mullite-type Bi2Fe2Ga2O9: theory against experiment

Volume
- calculated, PBE+U: 13.95 Å³/atom
- calculated, r2SCAN+U: 13.44 Å³/atom
- lab: 13.39 Å³/atom (diffraction)